{"formula": "nickel fluoride (NiF3)", "sg": "P21/c", "xc": "r2SCAN+U", "maximum magnetic moment on an individual atom [Bohr magnetons]": 1.05, "μ0M [T]": 0.26, "magnetic energy difference ΔE = E_other − EFM (lowest-energy other order) [meV per magnetic atom]": 20}
{"formula": "intermetallic Pd5Cu3", "sg": "Im-3m", "xc": "r2SCAN", "ΔHf [eV atom⁻¹]": -0.1}
{"formula": "calcium platinum silicide (CaPtSi)", "sg": "Pnma", "xc": "PBE", "magnetization M [μ_B/atom]": 0.0}
{"formula": "scheelite-type KIO4", "xc": "PBE", "ΔHf [eV atom⁻¹]": -0.7, "experiment": "formation enthalpy = -467.2 kJ/mol (298 K)"}
{"formula": "chromium iron germanide (CrFeGe3)", "sg": "P-4c2", "xc": "r2SCAN", "magnetization M [μ_B/atom]": 0.4}
{"formula": "strontium zinc oxide (SrZnO2)", "sg": "Pnma", "xc": "HSE06", "calculated energy gap [eV]": 3.9, "experiment": "SrZnO2 (Pnma): band gap = 3.95 eV (nanostructure, optical absorption edge)"}
{"formula": "intermetallic Ca6Rh", "sg": "R-3", "xc": "r2SCAN+rVV10", "density [g cm⁻³]": 2.17, "energy above the convex hull of competing phases [meV per atom]": 14, "cohesive energy (E_coh) [eV atom⁻¹]": 2.88, "density of states at the Fermi level [per eV per atom]": 0.73}
{"formula": "LiBrO4", "sg": "P2/c", "xc": "rev-vdW-DF2", "average volume per atom [A^3/atom]": 11}
{"formula": "vanadium nickel carbide (V2NiC2)", "sg": "I4/mmm", "xc": "r2SCAN", "G [GPa]": 149.2, "Young's modulus (Y) [GPa]": 375}
{"formula": "CuLi2BN2", "sg": "P-3m1", "xc": "r2SCAN", "average volume per atom [A^3/atom]": 12}
{"formula": "Mo5Na2O4N5", "sg": "P4/mmm", "xc": "PBE", "magnetization M [μ_B/atom]": 0.0}
{"formula": "alpha-PbF2", "sg": "Pnma", "case": "gap: HSE06, wavelength: 589, thickness: 500", "xc": "PBE with spin-orbit coupling, by independent particles and with the shift to HSE06's gap", "high-frequency dielectric constant in the independent-particle approximation with spin-orbit coupling": 3.75}
{"formula": "ZnP2O6", "sg": "P1", "xc": "r2SCAN", "magnetization M [μ_B/atom]": 0.0}
{"formula": "CsIrO4", "sg": "Pnma", "xc": "HSE06", "calculated direct gap Eg^dir [eV]": 1.91}
{"formula": "thallium aluminum telluride (TlAl3Te5)", "sg": "P21", "xc": "r2SCAN+rVV10", "ΔHf [eV atom⁻¹]": -0.5}
{"formula": "LiBaSb", "sg": "P63/mmc", "xc": "PBE", "magnetization M [μ_B/atom]": 0.0}
{"formula": "YAgAs", "sg": "P4/nmm", "xc": "r2SCAN", "calculated energy gap [eV]": 0.0}
{"formula": "potassium indium iridium oxide (K3InIr2O9)", "sg": "P-3m1", "xc": "r2SCAN", "magnetization M [μ_B/atom]": 0.0}
{"formula": "silver oxide (Ag2O3)", "sg": "Fdd2", "xc": "TASK", "calculated direct–fundamental bandgap difference (TASK) [eV]": 0.18}
{"formula": "intermetallic LaAuCd", "sg": "P-62m", "xc": "PBE", "average volume per atom [A^3/atom]": 26, "experiment": "volume = 24.74 Å³/atom (diffraction)"}
{"formula": "vanadium silicide (VSi)", "sg": "Pnma", "case": "no spin", "xc": "r2SCAN", "density [g cm⁻³]": 4.73, "cohesive energy (E_coh) [eV atom⁻¹]": 4.89, "density of states at the Fermi level [per eV per atom]": 0.81}
{"formula": "potassium manganese fluoride (K2MnF5)", "sg": "P-1", "xc": "r2SCAN+U+rVV10", "average volume per atom [A^3/atom]": 16}
{"formula": "Lu2NBr2", "sg": "P-3m1", "xc": "r2SCAN+rVV10", "degree of current spin polarization (negative when minority-spin dominated) [%]": 0.0}
{"formula": "Sc2O2S", "sg": "P63/mmc", "xc": "PBE", "average volume per atom [A^3/atom]": 14, "experiment": "volume = 13.43 Å³/atom (diffraction)"}